Simulation summary

Formula & Space group & Case & Method & Remark & Result & measured \\
\hline
ordered Hf$_{0.75}$Ti$_{0.25}$O$_{2}$ & #10 & at a pressure of 1.5 GPa & r2SCAN meta-GGA & - & distance from Hf to its farthest first-shell neighbor 2.076 Å; relative change in volume ΔV/V$_{0}$ -0.639 % & - \\
rhombohedral Sb & - & - & CHGNet 0.3.0 (machine-learned potential) & doubtful: it relaxed to a cell whose proportions differ from the given one's by over 8% & V/N 30.7 Å³ per atom & volume = 30.14 Å³/atom (diffraction) \\
Co$_{2}$Ni$_{3}$Si$_{10}$ & #166 & under uniaxial strain of +1% in the [0001] direction & DFT-LDA & - & V/N 12.5 Å³ per atom & - \\
B$_{4}$N$_{3}$As & #44 & - & DFT-LDA & doubtful: it includes the strain energy of another functional's geometry & formation energy -0.56 eV/atom & - \\
ordered NbS$_{1.5}$Te$_{0.5}$ & #44 & - & PBE+D3(BJ) & - & formation energy -0.98 eV/atom & - \\
CaCuOS & #47 & - & revPBE & - & average Fermi velocity 5.916 10⁵ m/s & - \\
PbCdS$_{2}$ & #140 & at a pressure of 6 GPa & PW91 & - & theoretical band gap 0.00 eV & - \\
Fe$_{5}$Co$_{2}$ & #69 & - & DFT (PBE) & - & DOS within ~0.2 eV of E$_{F}$ 0.829 states/eV per atom; near-E$_{F}$ spin polarization -13.57 %; maximum atom-resolved spin moment 2.648 Bohr magnetons & - \\
HfSnSSe$_{3}$ & #156 & +1% (0001) biaxial strain & PBE0 & - & theoretical band gap 1.86 eV & - \\
Ruddlesden-Popper BaLa$_{2}$Fe$_{2}$O$_{7}$ & - & - & r2SCAN meta-GGA & - & total magnetic moment per atom 0.00 Bohr magnetons per atom & - \\
CoPtCu & #156 & - & DFT (PBEsol) & not the ground state & total magnetic moment per atom 0.00 Bohr magnetons per atom & - \\
ordered In$_{0.5}$Ga$_{0.5}$P$_{0.75}$As$_{0.25}$ & #25 & - & DFT (PBEsol) & - & formation energy -0.27 eV/atom & - \\
L12 Ni$_{3}$Ga & - & - & SevenNet-0 (machine-learned potential) & - & V/N 11.4 Å³ per atom & - \\
δ′-NbN & P63/mmc & - & DFT (PBEsol) & doubtful: it includes the strain energy of another functional's geometry & energy relative to the WC-type phase 12.88 meV atom⁻¹ & - \\
CuInAg & #107 & - & DFT (PBE) & doubtful & average Fermi velocity 11.77 10⁵ m/s & - \\
Na3LiNb4O12 & C2 & +1.5% biaxial strain in the (001) plane & DFT (PBEsol) & - & strain energy 4.576 meV atom⁻¹; mean in-plane normal stress in the tension-positive convention 3.568 GPa & - \\